DFT results

## LuScB4 (Pmmm)
PBEsol results
calculated band gap: 0.00 eV

## tetragonal TaZrBa₂O₆ (P4/mmm)
r²SCAN results
resistivity from phonons at 300 K (in the basal plane): 20.80 μΩ cm
resistivity from phonons at 300 K (along c): 20.53 μΩ cm
electron-phonon coupling constant λ: 0.239
electrons' mean free path at 300 K: 11.29 nm

## rhombohedral GeBiTe₃ (R3̄)
PBEsol+D3(BJ) results
volume: 30.2 Å³/atom

## rocksalt ScS (Fm3̄m), uniaxial strain ∥ [110]: +1.2%
PET-OMat-S (machine-learned potential) results
lowest optical phonon at the zone centre (negative if imaginary): 300.6 cm⁻¹

## tetragonal Co₂LaGe₂ (I4/mmm)
r²SCAN+SOC results
volume: 17.0 Å³/atom

## tetragonal SnCa₃Se₄ (P4/mmm), at 0.5 GPa
PBEsol results
volume: 25.5 Å³/atom

## rhombohedral SnGe₃ (R3m), biaxially strained by +1% in the (0001) plane
optB88-vdW results
volume: 28.1 Å³/atom

## tetragonal SnMn₃As (P4̄m2)
r²SCAN results
remark: doubtful: the cell is unstable against strain in DFT
bulk modulus: 57 GPa

## triclinic Sn₂Li₃NaO₆ (P1)
HSE06 results
remark: doubtful: it includes the strain energy of another functional's geometry
energy of mixing from Na2SnO3 and Li2SnO3 in the C2/c structure: 20.01 meV/atom

## tetragonal Ge₄S₃Se (P4/mmm)
r²SCAN results
formation energy: -0.14 eV/atom

## hexagonal NaSe (P6₃/mmc)
r²SCAN results
volume: 25.2 Å³/atom

## orthorhombic Al₄RuTi (Cmmm)
r²SCAN results
volume: 18.3 Å³/atom

## Ca4Cu3AuGa2 (Cm), -1% biaxial strain in the (001) plane
r²SCAN results
remark: without LO-TO splitting
highest zone-center phonon frequency: 218 cm-1

## trigonal Hf₃Si₅C₈ (P3m1)
PBEsol results
remark: without LO-TO splitting
highest zone-center phonon frequency: 883 cm-1

## tetragonal Sc₂As (P4/nmm)
PBEsol results
density of states within about 0.2 eV of the Fermi level: 0.780 states/eV per atom
shear modulus (Hill average): 61.18 GPa
Young's modulus (Hill average): 150.1 GPa
elastic constant C11: 154.9 GPa
elastic constant C12: 55.39 GPa
elastic constant C13: 47.83 GPa

## rhombohedral Au₃In₂Sb₅ (R3m)
PBEsol results
density: 7.726 g/cm³
mean distance to the nearest neighbour: 2.685 Å
lattice constant a: 4.467 Å
lattice constant c: 53.33 Å
mean distance from the Au site to its 4 nearest neighbours: 2.661 Å

## LaPtGa3 (Fmm2)
PBEsol results
volume: 19.6 Å³/atom

## KAuI2 (C2/m), on the lattice of TlAuI2
PBEsol results
remark: without LO-TO splitting
highest zone-center phonon frequency: 210 cm-1

## MoMn2Al (Fm-3m), -4.5% biaxial strain in the (001) plane
LAK results
remark: doubtful
volume: 14.9 Å³/atom

## hexagonal SrLiSb (P6₃/mmc)
SevenNet-l3i5+D3(BJ) (machine-learned potential) results
volume: 26.9 Å³/atom
expt.: SrLiSb (Pnma): volume 27.29 Å³/atom (diffraction)

## hexagonal AuLuSi (P6₃mc)
HISS+SOC results
volume: 19.0 Å³/atom
expt.: AuLuSi (P-6m2): volume 18.79 Å³/atom (diffraction)

## tetragonal Mg₃BeTe₄ (I4̄2m)
r²SCAN results
lowest optical phonon at the zone centre (negative if imaginary): 63.55 cm⁻¹
mean electronic relative permittivity: 5.441
long-wavelength refractive index (mean over directions): 2.333
birefringence (extraordinary less ordinary index): -0.008

## Zr2TiAu (P4/mmm), +1.6% biaxial strain in the (100) plane
EAM (force field) results
energy relative to the unstrained cell: 5.007 meV/atom
mean in-plane stress, positive in tension: 2.398 GPa

## cubic Cd₈Pt₃Cu (Pm3̄m)
HSE06 results
formation energy: -0.20 eV/atom

## hexagonal ScYCS (P6̄m2)
PET-OMAD-S (machine-learned potential) results
formation energy: -1.35 eV/atom

## trigonal AlScN₂ (P3m1), at 2.5 GPa
PBE0 results
calculated smallest direct gap: 5.218 eV

## HfSnO4 (P2/c)
TPSS results
calculated band gap: 3.67 eV

## Hg2SeTe (R3m), +4.5% biaxial strain in the (11-20) plane, other dimensions held
PET-OMat-S (machine-learned potential) results
lowest optical phonon at the zone centre (negative if imaginary): 18.27 cm⁻¹

## monoclinic Al₂Cs₂P₂S (C2/m), +2% (001) biaxial strain, out-of-plane dimension fixed
PET-OMat-S (machine-learned potential) results
lowest optical phonon at the zone centre (negative if imaginary): 42.98 cm⁻¹

## wurtzite MgSe (P6₃mc), biaxially strained by -1.2% in the (101̄0) plane
SOGGA11 results
energy relative to the unstrained cell: 1.399 meV/atom
mean in-plane stress, positive in tension: -0.610 GPa

## monoclinic TaBiBa₂O₆, uniaxial strain ∥ [001]: +2%
r²SCAN results
energy relative to the unstrained cell: 3.302 meV/atom
uniaxial stress, positive in tension: 3.380 GPa

## K3ScCl6 (R-3), +0.8% uniaxial strain along [0001]
HSE12 results
remark: without LO-TO splitting
highest zone-center phonon frequency: 285 cm-1